Crystal & Space group & Case & Functional & Computed band-gap energy [eV] & lab value \\
\hline
trigonal NaCaScF$_6$ & #143 & - & DD-r2SCANH & 12.15 & - \\
Mo2RuAl9 & P312 & - & vdW-DF-C09 & 0.00 & - \\
tetragonal GaAl$_2$N$_3$ & #139 & -0.8% (001) biaxial strain & ωB97X & 8.98 & GaAl2N3 (alloy, P63mc): band gap = 4.87 eV (film, optical transmittance and reflectance) \\
cubic CaHe$_2$SnF$_6$ & #225 & - & DD-RSH-CAM & 13.87 & - \\
tetragonal Cs$_2$GeClBr$_5$ & #107 & - & hybrid DFT (HSE06) & 2.27 & - \\
cubic Zr$_2$CrAu & #225 & - & WC & 0.00 & - \\
monoclinic Ag$_2$CdSnSTe$_3$ & #8 & uniaxial strain ε = -3% along [010] & GW (G₀W₀@r2SCAN) & 0.55 & - \\
tetragonal Ti$_3$CoRh$_2$ & #123 & - & DFT (LDA) & 0.00 & - \\
tetragonal Al$_3$P$_2$As & #119 & +1% (110) biaxial strain & SCAN & 1.68 & - \\
orthorhombic Ta$_2$Nb$_2$CN & #44 & constrained to the Ta$_2$Mo$_2$CN lattice & HSE12s & 0.00 & - \\
trigonal Ca$_3$Mg$_2$Cu$_2$As$_4$ & #164 & constrained to the Sr$_3$Mg$_2$Cu$_2$As$_4$ lattice & HISS & 1.23 & - \\
monoclinic Cd$_4$Hg$_2$Se$_2$TeS$_3$ & #5 & - & hybrid DFT (HSE06) & 1.16 & - \\
tetragonal MgAg$_2$SnS$_4$ & #111 & - & DFT (r2SCAN) & 0.94 & - \\
orthorhombic germania & #33 & uniaxial strain ε = +0.5% along [100] & hybrid DFT (HSE06) & 5.66 & unstrained GeO2 (rutile, P42/mnm): band gap = 4.68 eV \\
Sc2InGaN4 & R3m & +2.4% uniaxial strain along [0001], other dimensions held & hybrid DFT (HSE06) & 1.99 & - \\
trigonal Ba$_3$SrTaNbS$_9$ & #156 & - & HSEsol & 1.20 & - \\